First-principles data

According to HSE06, Ir(OH)3 in P212121 has a calculated least direct gap of 3.69 eV. At the r2SCAN+rVV10 level, CuTaWO7 in P1 shows a calculated least direct gap of 0.33 eV. At the SCAN level, Na3MoN3 in C2/m shows a calculated least direct gap of 1.39 eV. According to HSE06, Ce1 Na8 O12 Zr3 in C2 has a calculated least direct gap of 4.75 eV, a density of 4.24 g/cm³ and an energy above competing phases of 5 meV/atom. At the r2SCAN+U level, Cd4Zn7CoMo12O48 in C2 shows a calculated least direct gap of 3.42 eV. According to r2SCAN+rVV10, Cd3 P2 S2 Sn1 in I-42d has a calculated least direct gap of 1.05 eV. According to HSE06, Au4 Cs1 Rb3 in R-3m has a calculated least direct gap of 1.80 eV and a calculated band gap with spin-orbit coupling of 0.52 eV. At the r2SCAN level, B1 N3 Zn3 in R3m shows a calculated least direct gap of 2.26 eV. At the r2SCAN level, Ba1 N3 Sn1 V1 in P21/c shows a calculated least direct gap of 1.41 eV. At the HSE06 level, As1 Li1 Mn1 in F-43m shows a calculated least direct gap of 1.68 eV. According to r2SCAN+U, Cr1 O4 Os1 in P2/c has a calculated least direct gap of 0.63 eV. According to r2SCAN+rVV10, I7 Sc1 Te1 in P-1 has a calculated least direct gap of 1.61 eV. At the r2SCAN level, Ga3 N5 W1 in Pc (spin-unpolarized) shows a calculated least direct gap of 0.63 eV. According to r2SCAN+U, Ca4 Fe8 Mg1 O17 in C2 has a calculated least direct gap of 1.91 eV. At the r2SCAN+rVV10 level, thallium lead iodide in Cmcm shows a calculated least direct gap of 2.44 eV. Measurements on TlPbI3 (Cmcm) find a band gap of 2.3 eV. According to HSE06, F20 In3 N2 O2 Sc3 in P-1 has a calculated least direct gap of 4.65 eV. At the HSE06 level, Mg1 Na2 Sc2 Te5 in P3m1 shows a calculated least direct gap of 2.22 eV and a calculated band gap with spin-orbit coupling of 1.26 eV. According to HSE06, ruthenium(III) oxide in R-3c has a calculated least direct gap of 0.77 eV. According to r2SCAN+U+rVV10, C2 Cr1 Mg1 O6 in C2 has a calculated least direct gap of 1.78 eV. At the HSEsol level, layered cesium antimony iodide shows a calculated least direct gap of 1.84 eV, a calculated band gap with spin-orbit coupling of 1.68 eV, a density of 4.71 g/cm³ and an energy above competing phases of -34 meV/atom. Experimentally, Cs3Sb2I9 (P-3m1) has a band gap of 1.95 eV (layered polymorph, powder, UV-vis reflectance). According to HSE06, gallium antimonate in I41/a has a calculated least direct gap of 2.69 eV. According to r2SCAN, Au2 O4 Sr3 in Pnma has a calculated least direct gap of 1.60 eV. At the HSE06 level, LiV3O8 in P21/m shows a calculated least direct gap of 3.33 eV. At the HSE06 level, Na1 P1 Sr1 in P-62m shows a calculated least direct gap of 2.00 eV.